According to DFT (r2SCAN), Ti2SiGe in C2/m has a volume of 15.3 Å³/atom.
Experimentally, In0.5Al0.5P (alloy, F-43m) has a smallest direct gap of 2.69 eV (film, 5 K). At the HSE06@PBE level, ordered In₀.₅Al₀.₅P in #115 (+2% uniaxial strain along [001]) shows a calculated band gap of 2.18 eV.
At the DFT (LDA) level, HfMnCoSn in #216 (on the lattice of TiMnCoSn) shows a density of states within about 0.2 eV of the Fermi level of 0.222 states/eV per atom, a mean Fermi velocity of 1.764 10⁵ m/s and a largest spin moment on one atom of 0.000 μB.
At the DD-r²SCANH level, MgY₂HfO₆ in #146 shows a calculated smallest direct gap of 7.497 eV and a median energy of the optical transitions of 11.93 eV.